Simulation summary

alpha-Si$_{3}$N$_{4}$ (P31c), shear strain of +5.4% between the [0001] and [1$\bar{1}$00] directions
functional: PBEsol
theoretical electronic band gap: 4.37 eV
measured: unstrained Si3N4 (P31c): optical gap = 5.6 eV (powder, diffuse reflectance edge)

Pb$_{2}$MnFeO$_{6}$ (P4/mmm)
functional: r²SCAN
net magnetization: 0.70 Bohr magnetons per atom

FeHg$_{13}$ (C2/m)
functional: PBE
net magnetization: 0.18 Bohr magnetons per atom

Na$_{2}$ZnHfO$_{4}$ (C2/m), shear strain of +1.2% between the [010] and [100] directions
functional: PBEsol
strain energy per atom: 0.239 meV per atom
shearing stress (τ): 0.535 GPa